First-principles data

Ge₃N₈Zr₃ [C2, No. 5]; r2SCAN; computed max. energy gap near E_F: 1.995 eV; computed electronic gap between occupied and empty levels: 1.995 eV
InPd₃ [Pm3̄m, No. 221], (111) surface plane, 4.5 Å film; r2SCAN; D(E) averaged from about 0.2 eV below to about 0.2 eV above E_F: 0.821 states/eV per atom
HfTi2N3 [I4/mmm]; LDA; D(E) averaged from about 0.4 eV below to about 0.4 eV above E_F: 0.369 states/eV per atom
Ag₄AuCu₇Sn₄ [P4̄3m, No. 215]; PBEsol; atomic volume: 15.8 Å³ per atom
antifluorite Mg2Ge [Fm-3m], (111) surface, 3.7 Å film; rSCAN; computed E_g: 0.96 eV [observed: bulk Mg2Ge (Fm-3m): band gap = 0.57 eV (optical indirect gap)]
Cd₂SeTe [P3m1, No. 156], (112̄0) surface plane, 8.9 Å film; BLYP; ionization potential: 5.33 eV
CoFeNi [I4mm, No. 107], platinum on the cobalt site, 1 in 9; revPBE; D(E) averaged from about 0.4 eV below to about 0.4 eV above E_F: 1.004 states/eV per atom; spin polarization ratio near the Fermi energy: -58.73 %; total spin moment per cell: 42.92 μB; largest local magnetic moment (spin contribution): 2.612 μB
Al₅As₂PSb₂ [P1, No. 1], sulfur on the arsenic site (site 1 of 2), 1 in 6; LDA (remark: doubtful: it includes the strain energy of another functional's geometry); substitution energy: -0.03 eV
CuPt-ordered AlAs₂Ga, (112̄0) surface plane, 6.1 Å film; LDA; conduction band minimum below the vacuum level: 5.10 eV
CoNiSi₆Ti [P3m1, No. 156], neutral cobalt-on-nickel antisite, 36-atom cell; PBEsol; avg. 1NN radial relaxation around the defect (+ outward, − inward): -0.025 Å; largest host-atom relaxation distance: 0.028 Å
Al₄Ir₂MoRu₂ [P3m1, No. 156]; rev-vdW-DF2; D(E) averaged from about 0.4 eV below to about 0.4 eV above E_F: 0.730 states/eV per atom
rock-salt SnTe [Fm3̄m, No. 225], (110) surface plane, 4.5 Å film; PBE; ionization potential: 4.59 eV
AsHg₂I [R3m, No. 160], (112̄0) surface plane, 4.5 Å film; PBEsol; average nearest-neighbor distance: 2.598 Å; film thickness t from the outermost nuclear positions: 3.208 Å; shortest interatomic distance d_min: 2.520 Å
AlBN₂, two-dimensional structure; HSE06; computed E_g: 4.54 eV
C₂GePb₃ [P3m1, No. 156], (112̄0) surface plane, 6.0 Å film; PBE; D(E) averaged from about 0.2 eV below to about 0.2 eV above E_F: 0.257 states/eV per atom
MgO₄Zn₃ [Cm, No. 8]; PBE; computed max. energy gap near E_F: 1.341 eV; computed electronic gap between occupied and empty levels: 1.341 eV [observed: MgO4Zn3 (alloy, P63mc): band gap = 3.83 eV (film, optical absorption)]
S₃Sn₂Te [P3m1, No. 156], neutral sulfur vacancy (site 1 of 3), 24-atom cell; PBE+D3; D(E) averaged from about 0.4 eV below to about 0.4 eV above E_F: 0.282 states/eV per atom
NbSi₄Ti [F222, No. 22], (110) surface plane, 8.3 Å film; PBE; E_vac − E_F: 3.93 eV
CdS₃Zn₂ [I4̄m2, No. 119], (100) surface plane, 7.9 Å film; HSE06; computed minimum direct band gap: 3.037 eV
KMo₃S₃ [P6₃/m, No. 176], (0001) surface plane, 4.4 Å film; LDA; conduction band minimum below the vacuum level: 4.25 eV
GeS₂ [P3₂21, No. 154]; PBE0; computed E_g: 3.58 eV [observed: GeS2 (amorphous): optical gap = 3.15 eV]
MoNTa [P4/nmm, No. 129], (100) surface plane, 6.1 Å film; r2SCAN; computed E_g: 0.00 eV
BInPSb [P3m1, No. 156]; WC (remark: doubtful: the gap is so narrow that the bands may be inverted); effective mass of electrons: 0.26 mₑ
Mg₂SSe [R3m, No. 160], (112̄0) surface plane, 10.1 Å film; LDA; conduction band minimum below the vacuum level: 3.54 eV
BaSrTi2O6 [Fm-3m]; LDA; atomic volume: 11.9 Å³ per atom
delta′-NTi₂ [I4₁/amd, No. 141], (001) surface plane, 11.0 Å film; PET-MAD-S 1.6 (machine-learned potential); surface formation energy: 2.09 J/m^2
Ga₂InN₃ [Cmc2₁, No. 36], (100) surface plane, 9.9 Å film; WC (remark: doubtful: it includes the strain energy of another functional's geometry); surface formation energy: 1.81 J/m^2
CdPtSb₃ [I4mm, No. 107], two-dimensional structure, 1 layer; r2SCAN; computed E_g: 0.00 eV
AlGaO₃ [R3̄, No. 148], (112̄0) surface plane, 7.4 Å film; HSE06@PBE; conduction band minimum below the vacuum level: 4.49 eV
bcc Li, neutral lattice vacancy, 54-atom cell, from the pure elements; PET-OMat-S (machine-learned potential); E_form: 0.48 eV [observed: Li (Im-3m): vacancy formation energy = 0.48 eV (high end of differing experimental values)]
NbCoSn [F-43m]; SevenNet-0+D3(BJ) (machine-learned potential); atomic volume: 17.3 Å³ per atom [observed: volume = 17.57 Å³/atom (diffraction)]
orthorhombic NiSi [Pnma, No. 62], (001) surface plane, 11.2 Å film; revPBE; E_vac − E_F: 4.36 eV [observed: NiSi (Pnma): work function = 4.82 eV]